[r2SCAN+U] Sr2CuO3 (Immm, no. 71): bulk modulus = 108 GPa
[PBEsol] MgZnGaNbO6 (R3, no. 146): bulk modulus = 186 GPa
[r2SCAN+D4] V2OS2 (I4/mmm, no. 139): bulk modulus = 54 GPa
[r2SCAN+rVV10] CdIn2P2Te (Imm2, no. 44): bulk modulus = 59 GPa
[r2SCAN+U+rVV10] PbScO(BO3) (Pnma, no. 62): bulk modulus = 79 GPa
[r2SCAN] YBO3 (P2_1, no. 4): bulk modulus = 167 GPa [experimental value: YBO3 (monoclinic pseudo-vaterite, C2/c): bulk modulus 164 GPa (high-pressure powder XRD)]
[PBEsol] TbMo2Fe10 (Immm, no. 71): bulk modulus = 174 GPa
[r2SCAN] Zr4CoPd4Sn4 (P-43m, no. 215): bulk modulus = 132 GPa
[r2SCAN+U] Ni2AuF6 (P2_1/c, no. 14): bulk modulus = 80 GPa
[r2SCAN+U] CuB2O4 (P42/mnm): bulk modulus = 213 GPa
[r2SCAN] WNiBe (Pnma): bulk modulus = 256 GPa
[r2SCAN] Zr2TiO6 (P-1, no. 2): bulk modulus = 186 GPa
[r2SCAN] Cr4CH3 (Pm-3m, no. 221): bulk modulus = 187 GPa
[r2SCAN] FrAu (Pm-3m, no. 221): bulk modulus = 14 GPa
[r2SCAN] ZnFe3N4 (P-43m, no. 215): bulk modulus = 164 GPa
[r2SCAN] ZnAl2Se4 (I4_1/a, no. 88): bulk modulus = 16 GPa [experimental value: ZnAl2Se4 (defect chalcopyrite, I-4): bulk modulus 43.7 GPa (second-order Birch-Murnaghan fit, high-pressure X-ray diffraction)]